DFT results

| formula | space group | case | theory | average volume per atom [Å³/atom] | observed |
|---|---|---|---|---|---|
| Sr₂PtZnGa₂ | #8 | NM calculation | r²SCAN | 24 | - |
| Ho₃Y | #194 | - | GGA-PBEsol | 30 | - |
| hexagonal Pd₂As | - | - | r²SCAN | 16 | Pd2As (Cmc21): volume = 14.98 Å³/atom (diffraction) |
| Fe₅Co₂₄ | #217 | - | r²SCAN | 11 | - |
| Al2Si2O7 | P21/c | - | r²SCAN | 10 | - |
| garnet-type Ca₃Tm₂Ge₃O₁₂ | - | - | r²SCAN | 13 | - |
| Mn10Ge3Si3 | P-62m | - | r²SCAN | 13 | - |
| K₃NaW₂O₈ | #15 | - | HSE06 | 18 | volume = 17.39 Å³/atom (293 K, diffraction) |
| CaMg₃SiN₄ | #88 | - | HSE06 | 12 | volume = 12.18 Å³/atom (293 K, diffraction) |
| KBa₃Bi₄O₁₂ | #25 | - | r2SCAN+rVV10 | 16 | - |
| Ti₃Re₂Cd | #123 | - | rev-vdW-DF2 | 16 | - |
| L12 Mn₃Ir | #221 | - | r²SCAN | 14 | - |